First-principles data

Q: What does HSE06 give for a sheet of HfS2?
A: The computed minimum direct band gap is 3.016 eV.

Q: What does HSE06 give for an ultrathin sheet of HfSnS2Se2 (remark: doubtful: the step to a band edge, which was taken from another method's bands, may not hold here)?
A: The computed minimum direct band gap is 0.973 eV.

Task: estimate the PBE result for rhombohedral LiBiCl6 (R-3) (+2% uniaxial strain along [0001]).
Answer: computed minimum direct band gap 0.714 eV

Q: What does HSE06@PBE give for tetragonal Pb2ZnO3 (P4mm)?
A: The computed minimum direct band gap is 2.546 eV.

Q: What does HSE06 give for orthorhombic Sc3GaN4 (Cmmm) (on the lattice of Sc3InN4)?
A: The computed minimum direct band gap is 1.694 eV.

Q: What does LDA give for rhombohedral GeTe (at 1.5 GPa)?
A: The computed minimum direct band gap is 0.434 eV.

Q: What does optB86b-vdW+U give for monoclinic TaVO5 (P2_1/m) (on the lattice of TaNbO5)?
A: The computed minimum direct band gap is 1.201 eV.

Q: What does rSCAN give for alpha-SeBr?
A: The computed minimum direct band gap is 1.533 eV.

Q: What does HSE06@PBE give for Ge5SiN8 (I-4) (-4.5% biaxial strain in the (100) plane)?
A: The computed minimum direct band gap is 3.848 eV.

Q: What does HSE06@PBE give for tetragonal K2HgO2 (I4/mmm) (-0.5% uniaxial strain along [110])?
A: The computed minimum direct band gap is 3.790 eV.

Task: estimate the r2SCAN result for orthorhombic Cd3HgS2Se2 (Pmm2).
Answer: computed minimum direct band gap 0.652 eV

Task: estimate the PBE0@PBE result for Cs2ZrI6 (Fm-3m) (+1.6% biaxial strain in the (001) plane).
Answer: computed minimum direct band gap 3.670 eV

As measured, Ag2S (P21/c) has a band gap of 0.9 eV (300 K).
Q: What does PBE0@PBE give for cubic Ag2S (Pn-3m)?
A: The computed minimum direct band gap is 3.312 eV.

Task: estimate the PBE0 result for trigonal AlInGa2O6 (P-3m1).
Answer: computed minimum direct band gap 4.677 eV

Task: estimate the optB88-vdW result for rhombohedral Pb5SSe2Te2 (R3m) (-1.2% biaxial strain in the (0001) plane).
Answer: computed minimum direct band gap 0.686 eV

Measurements on KO4Cl (Pnma) find a band gap of 6.0 eV (approximate value).
Q: What does HSE06 give for cubic KO4Cl (F-43m)?
A: The computed minimum direct band gap is 6.874 eV.

Task: estimate the LDA result for cubic K2GaBO4 (F-43m) (at 2.5 GPa).
Answer: computed minimum direct band gap 3.307 eV

When C (diamond, Fd-3m) is measured, the smallest direct gap is 7.3 eV (Γ25'v to Γ15c).
Q: What does GW (G0W0 from PBE) give for 4H diamond (C)?
A: The computed minimum direct band gap is 7.042 eV.

Experimentally, SiO2 (P42/mnm) has an optical gap of 8.75 eV (single crystal, 290 K, optical absorption threshold).
Task: estimate the PBE result for rutile-type SiO2.
Answer: computed minimum direct band gap 5.155 eV

Task: estimate the GW (G0W0 from PBE) result for SrCd2As2 (P-3m1) (+3% uniaxial strain along [1-100]).
Answer: computed minimum direct band gap 0.568 eV

Task: estimate the HSE06 result for tetragonal PbTiO3 (P4mm).
Answer: computed minimum direct band gap 3.909 eV

Task: estimate the HSE03 result for Ti2N2O (Cmc21) (+2% uniaxial strain along [100]).
Answer: computed minimum direct band gap 3.062 eV

Measurements on MgGeN2 (Pna21) find a band gap of 4.28 eV (film, optical transmittance).
Task: estimate the GW (G0W0 from PBE) result for trigonal MgGeN2 (P3m1).
Answer: computed minimum direct band gap 0.786 eV

Task: estimate the LDA result for trigonal HfSnS4 (P3m1) (-2% biaxial strain in the (0001) plane).
Answer: computed minimum direct band gap 1.441 eV